Within DFT-PBEsol, HfRh$_{2}$Co (P4/mmm, no. 123) is found to have an average volume per atom of 14.0 Å3/atom. Within r2SCAN+D3(BJ)-ATM+SOC, ordered Ta$_{0.75}$Nb$_{0.25}$ (Cmcm, no. 63) is found to have an average volume per atom of 17.9 Å3/atom. Within DFT-HSE06, ZrNiCuSi2 (I-4m2) (-2.4% uniaxial strain along [100]) is found to have an average volume per atom of 13.7 Å3/atom. Cs$_{2}$CoS$_{2}$F (P$\bar{3}$m1, no. 164) (+0.75% strain applied along the [0001] axis) was studied in DFT-r2SCAN, where its average volume per atom equals 22.2 Å3/atom. MgCN2 (R-3m) was studied in DFT-r2SCAN, where its average volume per atom equals 10.8 Å3/atom. Within DFT-PBEsol, Ta2Au (Fmmm) is found to have an average volume per atom of 17.2 Å3/atom. PtSi$_{4}$C$_{4}$Sn (P3m1, no. 156) ((11$\bar{2}$0) in-plane biaxial strain of +0.5%) was studied in BLYP, where its average volume per atom equals 13.8 Å3/atom. Within DFT-PBEsol, WGe (P4/nmm) is found to have an average volume per atom of 15.0 Å3/atom. TiPtS$_{2}$Se$_{2}$ (Cm, no. 8) was studied in rev-vdW-DF2, where its average volume per atom equals 20.2 Å3/atom. PbGeTe$_{4}$ (I422, no. 97) ((001) in-plane biaxial strain of +0.5%) was studied in r2SCAN+SOC, where its average volume per atom equals 31.5 Å3/atom. Within DFT-HSE06, TiVAlN (P-6m2) is found to have an average volume per atom of 12.1 Å3/atom. Within DFT (LDA), CIN (R3m) (at 1 GPa) is found to have an average volume per atom of 20.9 Å3/atom. Measurements on Si (Fd-3m) find a volume of 20.02 Å³/atom (298 K, diffraction). Si (Pbam, no. 55) was studied in r2SCAN+rVV10, where its average volume per atom equals 20.8 Å3/atom. In experiments on unstrained PtS (P42/mmc), the volume is 18.36 Å³/atom (diffraction). tetragonal PtS (+1% strain applied along the [100] axis) was studied in rVV10, where its average volume per atom equals 19.6 Å3/atom. Within rev-vdW-DF2, Rb$_{2}$KIrF$_{6}$ (Fm$\bar{3}$m, no. 225) is found to have an average volume per atom of 18.1 Å3/atom. FePTe (P21/c) was studied in r2SCAN+rVV10, where its average volume per atom equals 16.4 Å3/atom. Within PET-MAD-S 1.6 (machine-learned potential), BeCd$_{2}$Zn$_{2}$Te$_{5}$ (Imm2, no. 44) is found to have an average volume per atom of 29.7 Å3/atom. ordered Nb$_{3}$Mo$_{1.5}$W$_{0.5}$ (Amm2, no. 38) was studied in PET-OMAD-S (machine-learned potential), where its average volume per atom equals 16.6 Å3/atom. Within vdW-DF3-opt2, LaPt$_{2}$Al$_{2}$ (P4/mmm, no. 123) is found to have an average volume per atom of 19.7 Å3/atom. Within PET-MAD-S 1.6 (machine-learned potential), MgZn4Se5 (I-4m2) (-1.5% biaxial strain in the (001) plane) is found to have an average volume per atom of 23.1 Å3/atom. ordered Hf$_{0.5}$Ti$_{0.5}$Au (P4mm, no. 99) ((001) in-plane biaxial strain of -2.25%) was studied in DFT-HSE06, where its average volume per atom equals 17.7 Å3/atom. Within DFT-PBEsol, Sr$_{3}$SSe$_{2}$ (P$\bar{3}$m1, no. 164) (under 0.5 GPa pressure) is found to have an average volume per atom of 28.4 Å3/atom. IrB (P4/nmm) was studied in DFT-HSE06, where its average volume per atom equals 10.5 Å3/atom. Rb$_{2}$MgGeTe$_{4}$ (I$\bar{4}$2m, no. 121) ((100) in-plane biaxial strain of +1.6%) was studied in DFT-PBEsol, where its average volume per atom equals 34.7 Å3/atom. TaWNb2S8 (P3m1) was studied in HSE06+D3(BJ), where its average volume per atom equals 17.9 Å3/atom. ordered AlP$_{0.75}$As$_{0.25}$ (P3m1, no. 156) was studied in PBEsol+D3(BJ), where its average volume per atom equals 20.5 Å3/atom. Within CHGNet 0.3.0+D3(BJ) (machine-learned potential), LaF2I (R-3m) is found to have an average volume per atom of 22.6 Å3/atom. Within DFT-PBEsol, LaOs$_{2}$Si$_{2}$ (I4/mmm, no. 139) is found to have an average volume per atom of 17.5 Å3/atom. Within DFT-r2SCAN, chalcopyrite MgSiN$_{2}$ (under 10 GPa pressure) is found to have an average volume per atom of 10.0 Å3/atom. Within DFT-r2SCAN, Ir$_{2}$SbAsSe$_{2}$ (P2$_{1}$, no. 4) (-0.75% strain applied along the [001] axis) is found to have an average volume per atom of 18.9 Å3/atom. Within DFT-HSE06, Ca2H2BrI (P4mm) is found to have an average volume per atom of 23.5 Å3/atom. In experiments on NbCr2 (Fd-3m), the volume is 14.13 Å³/atom (diffraction). Within LAK, cubic Laves phase NbCr$_{2}$ is found to have an average volume per atom of 14.3 Å3/atom.